AM05 run on La2O3 in R-3c finished: bulk modulus K = 107 GPa; vs measured: La2O3 (P-3m1): bulk modulus 102 GPa (powder, high-pressure X-ray diffraction)
DFT (PBEsol) run on EuPPd in P6₃/mmc, no. 194, As_P center, 1 in every 8 substituted finished: electronic DOS in a window of about ±0.4 eV centered on the Fermi energy = 2.482 states/eV per atom, spin polarization around the Fermi energy = 87.30 %, total magnetization of the cell = 52.95 μ_B, maximum local spin moment = 6.625 μ_B
GW (G0W0@r2SCAN) run on Al₂MgO₄ in Cmcm, no. 63 finished: theoretical widest band gap in the vicinity of the Fermi level = 8.243 eV, theoretical HOMO-LUMO energy gap ΔEHL = 8.243 eV
HISS run on ordered GaP₀.₅Sb₀.₅ in I-42d, no. 122, (110) surface, 4.1 Å thick layer finished: conduction band minimum below the vacuum level = 3.51 eV
r2SCAN+SOC run on AgCl₆PdTl₂ in Fm-3m, no. 225, neutral Tl_Ag center, 40 atoms/cell finished: electronic DOS in a window of about ±0.4 eV centered on the Fermi energy = 0.233 states/eV per atom
HSE06 hybrid DFT run on Pb4Sn2SeTe5 in P3m1, Sb substituting for Sn (next to 3 Se and 3 Te), 1 in 6 finished: theoretical widest band gap in the vicinity of the Fermi level = 0.668 eV, theoretical HOMO-LUMO energy gap ΔEHL = 0.000 eV
MS1 run on Mg₅Zn in R32, no. 155, (10-10) surface, 9.2 Å thick layer (remark: doubtful: it includes the strain energy of another functional's geometry) finished: specific surface energy = 0.77 J/m2
r2SCAN+rVV10 run on GeI₂ in R-3m, no. 166, freestanding sheet, 2-layer-thick film finished: VBM depth below vacuum = 5.97 eV
HSE06 hybrid DFT run on S₅Se₃Sn₃W in Cm, no. 8, neutral V_Se center (site 2 of 3), 24-atom cell, μi = μi(pure element) (remark: doubtful: it includes the strain energy of another functional's geometry) finished: energy of formation = -0.95 eV
HSE06 hybrid DFT run on CaCu₂In in Pmma, no. 51, neutral V_In center, 32-atom cell, μi = μi(pure element) (remark: doubtful: it includes the strain energy of another functional's geometry) finished: energy of formation = 1.48 eV
r2SCAN meta-GGA run on AgMg₂Ni in P4/mmm, no. 123, neutral Ag_Ni center, 32-atom cell, μi = μi(pure element) finished: energy of formation = -0.01 eV
SG4 run on YPdAl5 in P4/mmm, Zn substituting for Pd, 1 in 4 finished: electronic DOS in a window of about ±0.4 eV centered on the Fermi energy = 0.331 states/eV per atom
r2SCAN meta-GGA run on AuPdRhZr in Pmmm, no. 47, Co_Pd center, 1 in every 8 substituted finished: lattice constant a = 3.814 angstrom, length of lattice vector b = 4.025 angstrom, lattice constant c = 4.206 angstrom, mean dopant–neighbour distance over the 12 closest atoms = 2.798 angstrom, change in cell volume per atom = -0.842 %
r2SCAN meta-GGA run on AlSCl, neutral S vacancy in a sheet, 36-atom cell (remark: doubtful) finished: VBM depth below vacuum = 7.93 eV
DFT (PBEsol) run on GeIn₂La₃ in P-3m1, no. 164 finished: electronic DOS in a window of about ±0.2 eV centered on the Fermi energy = 0.487 states/eV per atom
PET-OMat-S (machine-learned potential) run on Ga2Al6N4Sb3As in Cm finished: max. Γ phonon freq. (computed cell) = 728.7 1/cm